Calculated properties

## (H₃O)HSO₄ [P1̄, No. 2]
DFT-r2SCAN results
formation enthalpy: -1.17 eV atom⁻¹

## RaBr₂ [P6̄2m, No. 189]
r2SCAN+rVV10 results
mean atomic volume: 35.8 Å3/atom

## Cs₂LiScBr₆ [R3̄m, No. 166]
DFT-HSE06 results
calculated energy gap: 4.45 eV

## AgSbSe₂ [R3̄m, No. 166]
r2SCAN+rVV10 results
magnetic moment: 0.00 μB per atom

## AsCl₅ [P4̄3m, No. 215]
DFT-r2SCAN results
mean atomic volume: 32.2 Å3/atom

## W₂Be₂C₃ [R3̄m, No. 166]
DFT-r2SCAN results
magnetic moment: 0.00 μB per atom

## TcSb [Pnma, No. 62]
DFT-r2SCAN results
modulus of rigidity (G): 49 GPa
elastic modulus: 132 GPa

## Fe6Rh2N [Cmmm]
DFT-r2SCAN results
theoretical density: 8.50 g/cm³
energy of cohesion: 4.84 eV atom⁻¹
Fermi-level density of states: 0.589 per eV per atom

## TlBF₄ [Fm3̄m, No. 225]
DFT-r2SCAN results
mean atomic volume: 18.5 Å3/atom
experiment: TlBF4 (Pnma): volume = 16.17 Å³/atom (diffraction)

## Ti₃Ni₄Sb₄ [I4̄2m, No. 121]
DFT-PBE results
mean atomic volume: 18.7 Å3/atom

## LiBi₂O₃(IO₃) [R3, No. 146]
r2SCAN+rVV10 results
mean atomic volume: 16.1 Å3/atom

## Cr2NbWO8 [Cm]
DFT-r2SCAN results
calculated energy gap: 0.37 eV

## Na3TlCeO5 [C2/m]
DFT-r2SCAN results
mean atomic volume: 13.8 Å3/atom

## Fe₂CoPt [P4/mmm, No. 123]
DFT-r2SCAN results
theoretical density: 11.76 g/cm³
energy of cohesion: 5.14 eV atom⁻¹
Fermi-level density of states: 0.676 per eV per atom

## GdAuPb [F-43m]
DFT-PBE results
formation enthalpy: -0.69 eV atom⁻¹

## La₄O₄Se₃ [C2/m, No. 12]
r2SCAN+rVV10 results
formation enthalpy: -3.16 eV atom⁻¹

## Re3SiAs6 [Fmm2]
r2SCAN+rVV10 results
energy relative to competing phases: -34 meV atom⁻¹

## CoNi [P6̄m2, No. 187]
DFT-r2SCAN results
formation enthalpy: 0.01 eV atom⁻¹

## Na2CuAlP2 [P-4m2]
DFT-HSE06 results
calculated minimum direct band gap: 1.55 eV

## LiSr₂F₄ [P3̄m1, No. 164]
DFT-r2SCAN results
Fermi-level density of states: 0.04 per eV per atom

## Cs₂VF₆ [Cmcm, No. 63]
r2SCAN+U results
mean atomic volume: 18.3 Å3/atom

## AcTeBr [P4/nmm]
r2SCAN+D4 results
mean atomic volume: 32.9 Å3/atom

## Sr₂FeRhO₆ [P4/mmm, No. 123]
DFT-r2SCAN results
mean atomic volume: 11.8 Å3/atom

## cubic perovskite CsMgF₃
r2SCAN0 results
mean atomic volume: 14.5 Å3/atom